First-principles data

According to r²SCAN, RuMo2Pd (space group P4/mmm) has an electronic density of states near the Fermi level (within about 0.4 eV) of 0.950 states/eV per atom.
At the PBEsol level, AlN (ε_biax = -0.5% in the (0001) plane) shows an atomic volume of 10.4 Å^3/atom. As measured, unstrained AlN (P63mc) has a volume of 10.43 Å³/atom (diffraction).
At the HSE06 level, W2MoSi6 (space group C222) (ε = +4.5% along [100], all other strain components zero) shows a calculated minimum direct band gap of 0.960 eV.
According to r²SCAN, Ag2V3S6Te (space group P-62m) (+1.2% [1-100] uniaxial strain) has a calculated band-gap energy of 0.00 eV.
At the PBE level, Pt2PdNiSi4 (space group Pm) (at 12 GPa) shows an electronic density of states near the Fermi level (within about 0.2 eV) of 0.261 states/eV per atom.
According to PBE, Ba2TiSnO6 (space group P4/mmm) (in the unit cell of Sr2TiSnO6) has a C33 of 349.1 GPa and a C44 of 115.6 GPa.
At the MS2 level, CoHgAsBr (space group P3m1) shows a mean carrier speed at the Fermi energy of 3.332 10⁵ m/s.
According to PBE+D3(BJ), CaO (P = 3 GPa) has an atomic volume of 13.4 Å^3/atom. In experiments on CaO (Fm-3m) at ambient pressure, the volume is 13.91 Å³/atom (diffraction).
At the PBE level, Ti4C3N (space group R-3m) (+2.4% biaxial strain in the (0001) plane) shows an electronic density of states near the Fermi level (within about 0.2 eV) of 0.199 states/eV per atom.
At the PBEsol level, Ta2O5 (space group C2/m) (+0.8% [010] uniaxial strain) shows an elastic strain energy of 0.390 meV per atom and a longitudinal stress in uniaxial tension (+) or compression (−) of 0.498 GPa.
At the PBEsol level, NbCo (space group Pm-3m) shows a magnetic moment of 0.84 Bohr magnetons per atom.
At the optB86b-vdW level, open-framework Si (Si24) shows an atomic volume of 21.8 Å^3/atom. When Si (Fd-3m) is measured, the volume is 20.02 Å³/atom (300 K, diffraction).